Computed values

La5Si3 in P63/mcm was studied in LDA, where its V/N equals 27.6 Å³/atom. Experiment gives La5Si3 (I4/mcm) a volume of 28.05 Å³/atom (diffraction).

Within HSE06+D3, AgHg<sub>2</sub>InS<sub>4</sub> in Cm, #8 is found to have a theoretical minimum vertical gap between the valence and conduction bands of 0.74 eV, a theoretical band gap with SOC of 0.73 eV, a D<sub>calc</sub> of 6.41 g/cc and an energy above the lowest-energy combination of other phases of 29 meV per atom.

Zr<sub>4</sub>Co<sub>4</sub>Ge<sub>7</sub> in I4/mmm, #139 was studied in r²SCAN, where its formation energy from the elements equals -0.56 eV per atom.

Within HSE06, Pr<sub>3</sub>SbO<sub>7</sub> in Cmcm, #63 (remark: 4f levels left out) is found to have a theoretical band gap of 4.64 eV.